{"formula": "zinc blende copper monobromide", "xc": "GFN1-xTB (tight binding)", "volume [Å³ per atom]": 25, "experimental value": "volume = 23.03 Å³/atom (diffraction)"}
{"formula": "Co2RuSi", "sg": "Fm-3m", "xc": "DFT (PBE)", "density of states within about 0.2 eV of the Fermi level [states/eV per atom]": 1.149, "mean Fermi velocity [10⁵ m/s]": 2.530, "spin polarisation near the Fermi level [%]": -53.33, "largest spin moment on one atom [μB]": 1.460}